r²SCAN gives SrZrNbIr2 in I-4m2 a shear modulus of elasticity of 45.4 GPa, an E of 122 GPa, a Poisson's ratio of 0.35, a theoretical density of 9.86 g/cc, a bulk modulus of 131 GPa and a universal anisotropy index A^U of 0.24. r²SCAN predicts that SrAg<sub>2</sub>SiSe<sub>2</sub>S<sub>2</sub> in C2 has a shear modulus of elasticity of 16.7 GPa, an E of 44.5 GPa, a Poisson's ratio of 0.33, a theoretical density of 4.87 g/cc, a bulk modulus of 41.7 GPa and a universal anisotropy index A^U of 0.73. r²SCAN+rVV10 predicts that Ca<sub>3</sub>Mg<sub>2</sub>Cu<sub>2</sub>Sb<sub>4</sub> in P-3m1 has a shear modulus of elasticity of 35.8 GPa, an E of 87.5 GPa, a Poisson's ratio of 0.22, a theoretical density of 4.71 g/cc, a bulk modulus of 50.9 GPa and a universal anisotropy index A^U of 0.20. r²SCAN gives TmMn4Al8 in I4/mmm a shear modulus of elasticity of 84.7 GPa, an E of 197 GPa, a Poisson's ratio of 0.16, a theoretical density of 5.05 g/cc, a bulk modulus of 97.5 GPa and a universal anisotropy index A^U of 0.10. r²SCAN predicts that SmIr<sub>3</sub>B<sub>2</sub> in P6/mmm has a shear modulus of elasticity of 126 GPa, an E of 324 GPa, a Poisson's ratio of 0.29, a theoretical density of 15.3 g/cc, a bulk modulus of 256 GPa and a universal anisotropy index A^U of 0.86. r²SCAN predicts that Mg<sub>3</sub>IrZn<sub>2</sub> in P2/m has a shear modulus of elasticity of 43.7 GPa, an E of 112 GPa, a Poisson's ratio of 0.28, a theoretical density of 6.81 g/cc, a bulk modulus of 82.4 GPa and a universal anisotropy index A^U of 2.9. r²SCAN predicts that Y2TiRh4P3 in P-4m2 has a shear modulus of elasticity of 58.6 GPa, an E of 158 GPa, a Poisson's ratio of 0.35, a theoretical density of 7.46 g/cc, a bulk modulus of 171 GPa and a universal anisotropy index A^U of 0.63. r²SCAN predicts that TiSi in Cmcm has a shear modulus of elasticity of 98.6 GPa, an E of 244 GPa, a Poisson's ratio of 0.24, a theoretical density of 4.27 g/cc, a bulk modulus of 153 GPa and a universal anisotropy index A^U of 0.72. As measured, TiSi (Pnma) has a Young's modulus of 255 GPa (polycrystal, nanoindentation at 50 mN) and a density of 4.21 g/cm³ (X-ray).